- fcc Li, biaxially strained by +2% in the (111) plane: DFT (PBE) V/N 21.5 Å3/atom; vs measured: unstrained Li (Fm-3m): volume 21.35 Å³/atom (diffraction)